At the TASK level, Bi substituting for Te in AgCd2AlTe4 (I-42m) (1 in 16) shows a M_tot per cell of 1.003 Bohr magnetons and a largest local spin magnetic moment μ_spin of 0.312 Bohr magnetons.

According to HSE06, a substitutional Fe impurity at the Pd site (Fe_Pd) (site 3 of 4) in In₂NiPd₉ (#123) (1/18 substitution) has a largest local spin magnetic moment μ_spin of 3.529 Bohr magnetons.

According to v2-sregTM, a (101) film of ZnCaBa₄ (about 8 Å thick, orientation given in the ordered crystal's axes, with lanthanum in place of the outermost barium) has a calculated band gap of 0.00 eV.

At the HSE06 level, a neutral Y-on-In antisite in LaY2In6 (P6/mmm) (27-atom cell, from the pure elements) (remark: doubtful: it includes the strain energy of another functional's geometry) shows an E_form of 0.60 eV.

At the r2SCAN level, In₄AgAu (#123) shows a length of lattice vector a of 4.666 Å, a unit-cell parameter c of 6.569 Å, a D_calc of 8.873 g cm⁻³, a ⟨d_NN⟩ of 2.852 Å and a minimum atomic pair distance r_min of 2.852 Å.

According to OFR2, RuPd2Ni3GeSi2 (Amm2) has a calculated band gap of 0.00 eV.

At the r²SCAN+SOC level, a neutral N-site vacancy (V_N) in InTi₃N₂ (#194) (48-atom host supercell, chemical potentials taken from the elemental phases) (remark: doubtful: it includes the strain energy of another functional's geometry) shows an E_form of 3.80 eV.

According to MS-PBEl, Mo₃TaCN (#44) (remark: doubtful: it includes the strain energy of another functional's geometry) has a formation energy from the elements of -0.24 eV per atom.

At the HSE06 level, a neutral Cl-site vacancy (V_Cl) (site 2 of 3) in ZnTlCl₃ (#9) (30-atom supercell) shows a calculated largest spacing between adjacent energy levels near the Fermi level of 2.371 eV, a calculated occupied-unoccupied gap of 1.441 eV, a M_tot per cell of 1 Bohr magnetons and a largest local spin magnetic moment μ_spin of 0.166 Bohr magnetons.

At the r²SCAN+rVV10 level, the (112̄0) surface of NiTaSi (#166) (d_slab = 3.9 Å) shows an average DOS within approximately ±0.2 eV of the Fermi level of 0.859 states/eV per atom.

At the r2SCAN level, a neutral Ga self-interstitial (Gaᵢ) in Al₂Ga₆N₅P₃ (#8) (32-atom supercell) shows an average DOS within approximately ±0.4 eV of the Fermi level of 0.126 states/eV per atom.

At the PBEsol level, a substitutional N impurity at the O site (N_O) in double perovskite OsNiBa₂O₆ (1/24 substitution) shows a substitutional energy of 2.74 eV.

According to LDA, Se substituting for P (site 1 of 3) in Y2Co12P7 (P-6) (1 in 14) (remark: doubtful: the cells may differ in a second way, such as a distortion that only some of them made, so their differences needn't come from the stated change) has an average DOS within approximately ±0.4 eV of the Fermi level of 0.781 states/eV per atom, a near-E_F spin polarization of -4.25 %, a M_tot per cell of 7.473 Bohr magnetons and a largest local spin magnetic moment μ_spin of 0.547 Bohr magnetons.

According to DD-r²SCANH, P substituting for S (4-fold site) in Bi2OS2 (Cmme) (1 in 12) (remark: doubtful: a missing or small moment may come from starting with too little spin, or none) has a calculated largest spacing between adjacent energy levels near the Fermi level of 0.913 eV, a calculated occupied-unoccupied gap of 0.000 eV, a M_tot per cell of 0.000 Bohr magnetons and a largest local spin magnetic moment μ_spin of 0.000 Bohr magnetons. In the lab, Bi2OS2 (P4/nmm) shows an optical gap of 0.99 eV (from a Tauc plot that assumes a direct transition, at an unstated temperature, by diffuse reflectance, on a powder).

At the HSE06 level, Sc₄P₂SbAsO₁₆ (#71) shows a D_calc of 4.666 g cm⁻³, a ⟨d_NN⟩ of 1.805 Å, a length of lattice vector a of 6.343 Å, a lattice parameter b of 6.675 Å, a unit-cell parameter c of 11.68 Å and a mean separation ⟨d⟩ between antimony and its 6 closest neighbors of 1.992 Å.

At the r²SCAN+D3(BJ)-ATM level, Cd₅S₃Te₂ (#44) shows a formation energy from the elements of -0.70 eV per atom.

According to r²SCAN+SOC, the (112̄0) surface of CuAu (#166) (d_slab = 12.7 Å) (remark: doubtful: it includes the strain energy of another functional's geometry) has a surface energy σ of 1.29 J/m².

At the r²SCAN+D3(BJ) level, a sheet of Sn₂Ti₂SSe₇ (#8) (thickness 1 layer) shows a ⟨d_NN⟩ of 2.560 Å, a thickness excluding van der Waals radii of 3.127 Å, a length of lattice vector a of 6.527 Å and a lattice parameter b of 7.242 Å.

At the PBEsol level, a (11-20) film of Ca2AgAuAs2 (about 9 Å thick) shows a length of lattice vector a of 7.621 Å, a lattice parameter b of 7.768 Å, a ⟨d_NN⟩ of 2.644 Å and a thickness excluding van der Waals radii of 7.024 Å.

According to LDA, a substitutional Pb impurity at the Bi site (Pb_Bi) in BiPt₂Se₃ (#166) (1/4 substitution) has an average DOS within approximately ±0.4 eV of the Fermi level of 0.419 states/eV per atom.

At the LDA level, the (110) surface of PuRu (Pm-3m) (7.0 Å film) (remark: doubtful) shows an average DOS within approximately ±0.2 eV of the Fermi level of 2.962 states/eV per atom, a near-E_F spin polarization of 74.33 % and a largest local spin magnetic moment μ_spin of 4.745 Bohr magnetons.

According to LDA, the (111) surface of Tl₃Sr (#221) (d_slab = 16.9 Å) has a calculated band gap of 0.00 eV.

At the rMS-RPBEl level, CdPt₁₀SbSi₂ (#139) shows a volume per atom of 15.7 A^3/atom.

At the r2SCAN level, a sheet of ZrHfS₂Te₂ shows an electron affinity (EA) of 4.94 eV.

At the HSE06 level, the (001) surface of NiZrGe (#62) (d_slab = 7.3 Å) shows a WF of 3.37 eV.

At the PBEsol level, the (112̄0) surface of AlAgCo₂ (#156) (d_slab = 8.1 Å) shows an average DOS within approximately ±0.2 eV of the Fermi level of 0.844 states/eV per atom, a near-E_F spin polarization of -44.96 % and a largest local spin magnetic moment μ_spin of 1.822 Bohr magnetons.

At the HSE06 level, the (010) surface of RuLaSi₂ (#11) (d_slab = 6.1 Å) shows a WF of 3.77 eV.

According to optB88-vdW, In₂SrBaP₂ (#74) has an average DOS within approximately ±0.4 eV of the Fermi level of 0.308 states/eV per atom.

At the r²SCAN+SOC level, a neutral Sr-site vacancy (V_Sr) in Sn₃Zn₄AuSr₂ (#115) (30-atom supercell) shows an average DOS within approximately ±0.4 eV of the Fermi level of 0.334 states/eV per atom.

According to SOGGA, a substitutional Br impurity at the Te site (Br_Te) (site 2 of 7) in Pd₃HfTe₇Se (#156) (1/21 substitution) (remark: doubtful: it includes the strain energy of another functional's geometry) has a substitutional energy of -0.24 eV.

At the PBEsol level, Au4Ag3Sn2 (C2/m) shows a length of lattice vector a of 9.003 Å, a lattice parameter b of 4.255 Å, a unit-cell parameter c of 8.803 Å, a D_calc of 13.68 g cm⁻³, a ⟨d_NN⟩ of 2.880 Å and a β angle of the conventional unit cell of 103.7 deg.

At the r2SCAN level, Zn₂Cu₄Y₃ (#12) shows a minimum atomic pair distance r_min of 2.486 Å.